First-principles data

At the r2SCAN level, Pb2TiReO6 (C2/m) shows a calculated band gap of 0.00 eV.

At the r2SCAN level, hexagonal LaCo$_{3}$B$_{2}$ (#191) shows a bulk modulus of 191 GPa.

At the r2SCAN level, tetragonal CoAlSi$_{2}$ (#119) shows a volume of 14.2 Å³/atom.

At the r2SCAN level, tetragonal BaPt$_{2}$Ge$_{2}$ (#139) shows a volume of 22.6 Å³/atom.

At the HSE06 level, orthorhombic ScNbO$_{4}$ (scandium niobate) (#30) shows a calculated band gap of 4.92 eV. Experiment gives ScNbO4 (monoclinic wolframite-type, P2/c) a band gap of 4.8 eV (powder, UV-vis diffuse reflectance).

According to r2SCAN, tetragonal Rb$_{2}$WNF$_{5}$ (#107) has a net magnetic moment of 0.00 μB/atom.

According to r2SCAN, tetragonal ScMoO$_{4}$ (#88) has a largest atomic moment of 0.45 μB, a magnetisation of 0.00 T and a lead of parallel spins over the best other order of -3 meV per magnetic atom.

At the vdW-DF3-opt2 level, hexagonal BaPtO3 (P6_3/mmc, No. 194) shows a density of 8.32 g/cm³ and an energy above competing phases of 19 meV/atom.